α′-Ag$_3$In / r2SCAN / average volume per atom 18.4 Å³/atom [experimental value: volume 17.79 Å³/atom (diffraction)]
monoclinic Co$_6$PdNi (No. 6), -4.5% biaxial strain in the (001) plane / PET-OMat-S (machine-learned potential) / average volume per atom 10.5 Å³/atom
Co3O4 (Fd-3m), -1.5% biaxial strain in the (001) plane / PBE / average volume per atom 9.3 Å³/atom [experimental value: unstrained Co3O4 (Fd-3m): volume 9.43 Å³/atom (301 K, diffraction)]
trigonal In$_5$BN$_6$ (No. 157) / PET-MAD-S 1.6 (machine-learned potential) / average volume per atom 13.4 Å³/atom